formula  space group  system  method  remark  result  experimental value
ZrPI  -  sheet, +2% biaxial strain in its plane  HSE06@PBE  -  computed lowest direct band-gap energy E_dir 2.840 eV  -
Al2Mo  No. 123  -  DFT-PBEsol  -  DOS within ~0.4 eV of EF 0.462 states/eV per atom  -
WSeTe  -  sheet, +1% biaxial strain in its plane  DFT-PBE  -  average nearest-neighbor distance 2.629 Å; thickness d from the bottommost to the topmost atom 3.479 Å; minimum distance from W to its nearest neighbors 2.573 Å; distance from W to its farthest first-shell neighbor 2.741 Å  -
CrNbO4  I-4m2  +1% biaxial strain in the (001) plane  PET-OMat-S (machine-learned potential)  -  elastic strain energy 2.566 meV per atom; average of the two in-plane principal stresses (tension taken as positive) 3.281 GPa  -
cupric selenide  No. 129  -  vdW-DF-cx  -  enthalpy of formation 0.02 eV atom⁻¹  CuSe (P63/mmc): formation enthalpy = -0.205 eV per atom (at 298 K, by calorimetry)
Cd2ZnCl6  -  two-dimensional (2D) nanosheet, in-plane strain: +2.4%, biaxial  WC  -  elastic strain energy 6.571 meV per atom; avg. in-plane σ2D (tension > 0) 1.037 N/m  -
Te4Se5  P1  P1 order with 67% unlike pairs  PET-OMAD-S (machine-learned potential)  -  volume per atom 27.5 Å^3/atom  -
LiAlNbP3  No. 40  -  DFT-PBEsol  -  enthalpy of formation -0.34 eV atom⁻¹  -
K6Si2O7  P21/c  +4.5% biaxial strain in the (100) plane  HSE03  -  computed band gap 4.67 eV  -
alpha-germanium(II) telluride  No. 160  +2.4% [0001] uniaxial strain  RPBE  -  min. optical phonon freq. at Γ (imag. as negative) 110.9 cm-1  -
ScGaAl2N4  P3m1  P3m1 order with 30% unlike pairs  DFT (LDA)  doubtful: it includes the strain energy of another functional's geometry  ΔE relative to the P3m1 ordered structure (20% unlike pairs) 4.413 meV per atom  -
cubic strontium titanium trioxide  -  +2.4% [111] uniaxial strain  rigid-ion Morse (force field)  -  elastic strain energy 6.375 meV per atom; uniaxial stress (tension positive) 7.011 GPa  -
Hf2N2O  Cmc21  -  DFT-PBEsol  -  incompressibility 86 GPa  -
ordered Cd0.5Zn0.5S  No. 160  -  PET-MAD-S 1.6+D3(BJ) (machine-learned potential)  without LO-TO splitting  highest optical phonon frequency at Γ 347 cm-1  -
Na3BN2  No. 14  -  AM05  -  average electron effective mass 0.46 mₑ  -
titanium(IV) selenide  -  two-dimensional (2D) nanosheet, in-plane strain: +1%, biaxial  GFN1-xTB (tight binding)  -  elastic strain energy 0.785 meV per atom; avg. in-plane σ2D (tension > 0) 0.394 N/m  -